DFT results

crystal, symmetry, system, method, remark, result, lab value
ordered Hf0.5Zr0.5Cl4, P2, +2.25% shear deformation between [100] and [010], PBE+D3(BJ), -, strain energy Es 0.450 meV atom⁻¹; shearing stress 0.241 GPa, -
ordered Sn0.25Si0.25Ge0.5, Pmm2, "(010) in-plane biaxial strain of -3%, no out-of-plane cell relaxation", DFT (r2SCAN), -, mean nearest-neighbour distance 2.450 Å; shortest Sn–X distance (X in the first shell) 2.519 Å; longest Sn–neighbour distance in the first coordination sphere 2.555 Å, -
Ca2NbO6Ru, P4/mmm, lattice fixed to that of Sr2RuNbO6, DFT (PBE), -, net magnetic moment μ 0.11 Bohr magnetons per atom, -
Li2TaNbO6, R3, -, MACE-MPA-0 (machine-learned potential), -, average volume per atom 11.7 Å³/atom, -
rock-salt CaS, Fm-3m, -, DFT (r2SCAN), -, m.p. 2677 K, melting point = 2450 °C
GaAl, Pm-3m, -, rSCAN, doubtful: it includes the strain energy of another functional's geometry, E − E(Cm) 76.66 meV atom⁻¹, -
LiNaO, P63/mmc, -, DFT (PBE), -, lattice constant a 3.336 Å; length of lattice vector c 6.781 Å; theoretical density 2.334 g/cm³; mean nearest-neighbour distance 2.139 Å, -
FeC2N2Te2, C2/m, -, DFT-LDA, -, lowest zone-center optical phonon frequency (negative if imaginary) 112.4 1/cm, -
rutile O2Sn, P42/mnm, "+2% [100] uniaxial strain, lateral dimensions fixed", HSE06@PBE, -, calculated min. direct gap 2.519 eV, "unstrained O2Sn (rutile, P42/mnm): band gap = 3.6 eV (single crystal)"
ordered Ge0.125Si0.875, Amm2, -, DFT (PBEsol), -, average volume per atom 20.4 Å³/atom, -
As2Zr, Pnma, -, DFT (PBE), -, lattice constant a 6.855 Å; b-axis lattice constant 3.718 Å; length of lattice vector c 9.126 Å; theoretical density 6.885 g/cm³; mean nearest-neighbour distance 2.742 Å; shortest As–X distance (X in the first shell) 2.603 Å, "a = 6.801, b = 3.689, c = 9.027 Å (diffraction, on the paper's own axes)"
ordered Ba0.5Ca0.5ZrO3, P4/mmm, -, BLYP, -, average volume per atom 15.2 Å³/atom, -
Al4AsNP2, R3m, -, GFN1-xTB (tight binding), -, average volume per atom 19.3 Å³/atom, -
B4GeZn, Pmmm, -, DFT (PBEsol), -, DOS near EF (about ±0.2 eV) 0.218 states/eV per atom, -
O2Si, Cc, -, DFT (PBEsol), -, lowest zone-center optical phonon frequency (negative if imaginary) 40.73 1/cm; mean electronic dielectric constant ε∞ 2.205; direction-averaged n(0) 1.485, "refractive index = 1.47 (tridymite, at 589 nm, average over directions); O2Si (amorphous): electronic permittivity = 2.25"
Al5Cu, Amm2, -, EAM (force field), doubtful: it relaxed to a cell whose proportions differ from the given one's by over 8%, lowest zone-center optical phonon frequency (negative if imaginary) 91.05 1/cm, -